Simulation summary

formula  symmetry  case  method  remark  result  measured
BN  F-43m  -  revTPSS  -  K0 379 GPa  bulk modulus 400 GPa (cubic)
K2Ca(CO3)2  R-3m  -  PBE+D3  -  K0 49 GPa  bulk modulus 46.9 GPa (single crystal, 295 K, single-crystal and powder synchrotron XRD in a diamond anvil cell)
calcium carbide  I4/mmm, tetragonal  -  MS2  -  cell volume per atom 15.9 A^3/atom  CaC2 (P-1): volume 16.32 Å³/atom (diffraction)
ferroelectric tin thiohypodiphosphate  -  -  HSE06  it relaxed far from the starting structure  formation enthalpy -0.39 eV atom⁻¹  -
monazite europium phosphate  -  -  PBE0  -  theoretical band gap 3.78 eV  -
Pb3Bi(PO4)3  Cc  -  PBE0  -  formation enthalpy -1.97 eV atom⁻¹  -
trigonal magnesium bismuthide  -  -  vdW-DF2  -  formation enthalpy -0.25 eV atom⁻¹  formation enthalpy -30.3 kcal/mol, or -0.263 eV/atom (298 K)
alpha-KNO3  Pnma  on the r2SCAN+D4 structure  r²SCAN  of the electrons alone, at long wavelengths  refractive index n 1.45; Δn 0.164  refractive index 1.335 (at 589 nm, lower of two listed indices), size of the birefringence 0.172 (niter, single crystal, at 589 nm)